Simulation summary

| crystal | symmetry | case | theory | remark | volume [Å³ per atom] | measured |
|---|---|---|---|---|---|---|
| MgZrAuAg | F-43m | - | DFT (PBEsol) | - | 18 | - |
| Si2C | I-4m2 | - | SevenNet-0 (machine-learned potential) | doubtful: it relaxed to a cell whose proportions differ from the given one's by over 8% | 13 | - |
| 8H-SiC | - | at 6 GPa | r²SCAN+D4 | - | 10 | SiC (8-layer polytype, P63mc) at ambient pressure: volume = 10.34 Å³/atom (diffraction) |
| TiMo2Nb3C3 | R3, No. 146 | - | MACE-MPA-0 (machine-learned potential) | - | 13 | - |
| rocksalt SrO | Fm-3m, No. 225 | - | DFT-LDA | - | 16 | volume = 17.01 Å³/atom (diffraction) |
| CaZnGa2 | Cmcm, No. 63 | - | r2SCAN meta-GGA | - | 19 | - |
| W2Mo2Si7Ge | I4mm | - | optPBE-vdW | - | 14 | - |
| CBrN | Pmmn | at 6 GPa | r²SCAN+D3(BJ) | - | 16 | - |
| Hf2SnPtSe8 | P2/m, No. 10 | -2.4% uniaxial strain along [100] | r²SCAN+rVV10 | - | 25 | - |
| InGaSSe | P3m1, No. 156 | -0.75% biaxial strain in the (0001) plane | DFT-LDA | - | 24 | - |
| CaTlO6I | P312, No. 149 | - | GAM | - | 15 | - |
| As2Se3 | P-3m1, No. 164 | at 4 GPa | rev-vdW-DF2 | - | 22 | As2Se3 (P21/c) at ambient pressure: volume = 25.93 Å³/atom (diffraction) |